DFT results

- indium antimonide, (110) facet, t_film = 14.1 Å: HSEsol electron affinity 4.05 eV [measured: electron affinity = 4.59 eV (single crystal, (110) face, photoelectric threshold minus gap)]
- rhombohedral InAuSeTe (R3m, #160), (11-20) facet, t_film = 6.8 Å: PBE electron affinity 4.59 eV
- NaCl-type tin selenide, (001) facet, t_film = 12.0 Å: SCAN electron affinity 3.55 eV [measured: SnSe (orthorhombic (GeS-type, Pnma)): electron affinity = 4.03 eV ((100) face, photoemission plus optical absorption)]
- theophrastite (H2NiO2), 2D sheet, layer number N = 1: r2SCAN+rVV10 electron affinity 1.06 eV
- skippenite (Bi2Se2Te), 2D sheet, 3-layer-thick film: r2SCAN+D3(BJ) electron affinity 4.74 eV
- tetragonal HfTiSrBaO6 (I-4, #82), (100) facet, t_film = 8.5 Å: PBEsol electron affinity 3.21 eV
- InGaPAs (R3m), (11-20) surface, 8.1 Å film: PBE+D3(BJ) electron affinity 3.89 eV
- tetragonal zirconia, (100) facet, t_film = 7.2 Å: PBEsol electron affinity 2.47 eV [measured: ZrO2 (phase not stated): electron affinity = 2.07 eV]
- silicon-XII, (11-20) facet, H-capped slab of thickness 7.1 Å: PBE electron affinity 3.48 eV
- InGaSb2 (Pmn21), (100) surface, 8.9 Å film: HSE06 electron affinity 3.70 eV
- orthorhombic hafnium germanate (Cmmm, #65), (100) facet, t_film = 6.5 Å: HSE06@PBE electron affinity 6.16 eV
- BeLiAs, (100) slab, film thickness ~9 Å, plane indexed on the ordered lattice: PBEsol electron affinity 3.22 eV
- MoAsF (R3m), sheet, 3 layers: LDA (remark: doubtful) electron affinity 5.85 eV
- ordered PbTe0.5Se0.5, 2D sheet: PBE0@PBE electron affinity 3.06 eV
- PbSn4Se5 (I4/mmm), (110) surface, 6.0 Å film: PBEsol electron affinity 3.43 eV
- Zn2SSe (R3m), (11-20) surface, 5.9 Å film: rev-vdW-DF2 electron affinity 4.01 eV